According to r2SCAN+rVV10, Heusler SnNi2Li has an E_form of -0.2 eV/atom.
According to r2SCAN+rVV10, ReTaO6 (P-1, No. 2) (spin polarization neglected) has an E_form of -2.3 eV/atom.
At the LDA level, Mo5V2S13 (R3, No. 146) shows an E_form of -1.0 eV/atom.
At the r2SCAN+D4 level, BiLaO3 (P4/nmm, No. 129) shows an E_form of -2.5 eV/atom.
At the r2SCAN level, K2CsBN2 (I4/mmm, No. 139) shows an E_form of -0.6 eV/atom.
At the r2SCAN level, scheelite-type TcKO4 shows an E_form of -1.9 eV/atom. In the lab, TcKO4 (I41/a) shows a formation enthalpy of -1.766 eV/atom (assessed cycle from measured solution and combustion enthalpies).
At the r2SCAN level, CuCa2AsF2 (P63/mmc, No. 194) shows an E_form of -2.5 eV/atom.
According to r2SCAN, layered perovskite NiRb2F4 has an E_form of -2.7 eV/atom.
According to r2SCAN, Be4Cu3Mn (Im-3m, No. 229) has an E_form of -0.1 eV/atom.
At the r2SCAN+D4 level, TiTeSe (P3m1, No. 156) shows an E_form of -1.1 eV/atom.
At the r2SCAN+U level, LiMn2O4 (P2/m) shows an E_form of -2.0 eV/atom. In the lab, LiMn2O4 (Fd-3m) shows a formation enthalpy of -2.044 eV/atom (298 K).
According to PBEsol, Ni2Y2O7 (Fd-3m, No. 227) has an E_form of -2.1 eV/atom.
At the r2SCAN+U level, CrHg2O5 (P-1, No. 2) shows an E_form of -1.1 eV/atom.
According to r2SCAN, In2NiNd (Cmcm, No. 63) has an E_form of -0.5 eV/atom.
According to r2SCAN+rVV10, CdLu2Se4 (P2/c, No. 13) has an E_form of -1.7 eV/atom.
At the r2SCAN+rVV10 level, SnTlI3 (Pnma, No. 62) shows an E_form of -0.6 eV/atom.
According to r2SCAN+rVV10, Rb2O (P-3m1, No. 164) has an E_form of -1.1 eV/atom. When Rb2O (cubic, Fm-3m) is measured, the formation enthalpy is -337 kJ/mol, or -1.16 eV/atom (298 K).
At the r2SCAN level, AuLi3Te2 (Ibam, No. 72) shows an E_form of -0.8 eV/atom.
At the r2SCAN+rVV10 level, GdHCl (R-3m, No. 166) shows an E_form of -1.7 eV/atom.
At the PBE level, Ta3Nb2Sn2Te2 (Cm) shows an E_form of -0.1 eV/atom.
At the r2SCAN+rVV10 level, In2PdLi (Fm-3m, No. 225) shows an E_form of -0.5 eV/atom.
According to r2SCAN, CrB (Cmcm) has an E_form of -0.4 eV/atom. In the lab, it shows a formation enthalpy of -75.31 kJ/mol (298 K).
At the r2SCAN level, CrTb2N2S2 (I4/mmm, No. 139) shows an E_form of -1.7 eV/atom.
According to r2SCAN, BaGdPt2 (Pmmn) has an E_form of -1.0 eV/atom.
At the r2SCAN+rVV10 level, RhNiBa3 (R3m, No. 160) shows an E_form of -0.1 eV/atom.
According to r2SCAN, Cu2CdO4 (I41/amd) has an E_form of -0.8 eV/atom.
At the r2SCAN level, Ir2Ru (P63/mmc, No. 194) shows an E_form of 0.0 eV/atom.
According to PBE, W3K2P3 (P-6m2, No. 187) has an E_form of -0.3 eV/atom.
According to PBE, Ta3Nb2Sb4 (Cm) has an E_form of -0.2 eV/atom.
At the r2SCAN+rVV10 level, Th2La4C3 (P-3m1, No. 164) shows an E_form of -0.3 eV/atom.
According to r2SCAN+rVV10, V2MoO8 (Pmmn) has an E_form of -2.3 eV/atom.
At the r2SCAN level, Cu5Ga (P-62m) shows an E_form of -0.1 eV/atom.